DFT results

Formula, Symmetry, Case, experiment, Method, Remark, Result
Tl4ZrS4, "C2/m, No. 12", "oxygen substituting for sulfur (OS) (2-fold site), sublattice concentration 1/12", -, LDA, doubtful: it includes the strain energy of another functional's geometry, substitution energy E_sub -2.19 eV
Bi2SeO6, "Ccce, No. 68", -, -, PBEsol, without LO-TO splitting, maximum zone-center phonon frequency (no LO-TO splitting) 825 cm^-1
(11-20)-oriented Ti2Cr2C3N surface, "R-3m, No. 166", t_film = 5.9 Å, -, HSE06, -, work function 4.00 eV
BaIr2In5, Immm, "(100) surface, 10.9 Å film", -, r2SCAN, -, work function 3.84 eV
TiCu2F8, P-3m1, -, -, HSE12s, -, calculated VBM–CBM gap 5.94 eV
Sc3HfC2S2, "P3m1, No. 156", "tellurium substituting for sulfur (TeS) (next to 3 Hf and 3 Sc), sublattice concentration 1/8", -, r²SCAN+SOC, doubtful: it includes the strain energy of another functional's geometry, substitution energy E_sub 2.91 eV
(1 1 0)-oriented Ti6C3O2 surface, "C2/m, No. 12", t_film = 13.0 Å, -, r2SCAN, -, DOS within ~0.2 eV of EF 0.433 states/eV per atom
(0 1 0)-oriented MgZnTe2 surface, "Pna2_1, No. 33", t_film = 8.9 Å, -, PBEsol, -, ionization potential (IP) 5.65 eV
La2Zn2In, P4/mbm, "(100) surface, 7.2 Å film", -, PET-OMAD-S (machine-learned potential), -, specific surface energy 0.89 J m⁻²
CrRh, "P4/mmm, No. 123", "palladium substituting for rhodium (PdRh), sublattice concentration 1/16", -, PBEsol, -, DOS within ~0.4 eV of EF 1.085 states/eV per atom
(0 0 1)-oriented LaGa3 surface, "C2/m, No. 12", t_film = 20.8 Å, -, PBEsol, -, work function 3.93 eV
Hf3Ni2Si3Ge, "Cm, No. 8", -, -, PET-OMat-S (machine-learned potential), -, "speed of sound (shear waves, polycrystal) 2.854 km/s; Debye characteristic temperature from elastic data 381.1 K"
TaIr2, "Pnma, No. 62", "titanium substituting for tantalum (TiTa), sublattice concentration 1/8", -, HISS, -, DOS within ~0.4 eV of EF 0.327 states/eV per atom
(0 1 0)-oriented IrSb2 surface, "P2_1/c, No. 14", t_film = 13.1 Å, "bulk IrSb2 (P21/c): band gap = 0.98 eV (polycrystal, from high-temperature transport measurements)", SCAN+rVV10, doubtful: the gap is so narrow that the bands may be crossed or inverted, calculated VBM–CBM gap 0.03 eV
Pb2Ti3O8, P-1, "Ga substituting for Pb, 1 in 4", -, M06-SX, doubtful, calculated widest band gap in the vicinity of the Fermi level 1.952 eV
(1 0 0)-oriented CdZn2Te3 surface, "Cmc2_1, No. 36", t_film = 13.1 Å, -, PBEsol, -, specific surface energy 0.27 J m⁻²